{"compound": "Sn2S3Se", "space_group": "P21/m", "system": "-1.5% biaxial strain in the (001) plane", "method": "PBE+D3(BJ)", "volume per atom [Å³ per atom]": 22.9}
{"compound": "dhcp aluminum", "method": "CHGNet 0.3.0 (machine-learned potential)", "θD from elastic constants [K]": 267.4, "lab value": "Al (fcc, Fm-3m): Debye temperature 428 K"}
{"compound": "PbSe (lead(II) selenide)", "space_group": "Cmcm, #63", "method": "DFT-LDA", "remark": "doubtful: it includes the strain energy of another functional's geometry", "E − E_rocksalt [meV per atom]": 40.49}
{"compound": "SnSi3O8", "space_group": "R3m", "method": "DFT-LDA", "directionally averaged hole effective mass (harmonic mean) [mₑ]": 1.858}
{"compound": "cubic BaZrO3", "space_group": "Pm-3m", "system": "+0.8% biaxial strain in the (110) plane", "method": "DFT (PBE)", "strain energy per atom [meV per atom]": 1.620, "average in-plane stress (σxx + σyy)/2 (tensile > 0) [GPa]": 2.321}
{"compound": "K2CoTiO4", "space_group": "Pmm2", "method": "vdW-DF-C09", "remark": "doubtful: it includes the strain energy of another functional's geometry", "formation energy per atom [eV per atom]": -2.11}
{"compound": "potassium silver indium selenide (KAgIn2Se4)", "space_group": "I-4, #82", "system": "2 GPa", "method": "DFT (PBE)", "(V − V0)/V0 [%]": -11.83}
{"compound": "InI (indium(I) iodide)", "system": "2D form, ε_biax = +0.8% in plane", "method": "DFT (PBE)", "valence band maximum below the vacuum level [eV]": 4.69}
{"compound": "ordered In0.8Al0.2P", "space_group": "R3m, #160", "method": "DFT (PBE)", "cell parameter a [Å]": 4.147, "lattice constant c [Å]": 50.85, "ρ_calc [g cm⁻³]": 4.216, "average distance from each atom to its closest neighbor [Å]": 2.514, "shortest center-to-vertex distance in the P coordination polyhedron [Å]": 2.374, "maximum first-shell bond length around phosphorus [Å]": 2.592}
{"compound": "pyrochlore bismuth pyrotitanate", "method": "MACE-MPA-0 (machine-learned potential)", "volume per atom [Å³ per atom]": 12.7}
{"compound": "Janus SnSSe", "space_group": "P3m1, #156", "method": "MS2", "theoretical bandgap [eV]": 1.06, "lab value": "SnSSe (alloy, P-3m1): band gap 1.59 eV (nanostructure, diffuse reflectance)"}
{"compound": "ZrHfN2Br2", "system": "2D form, +6% in-plane uniaxial strain perpendicular to the shortest lattice vector", "method": "HSE06 hybrid DFT", "valence band maximum below the vacuum level [eV]": 6.94}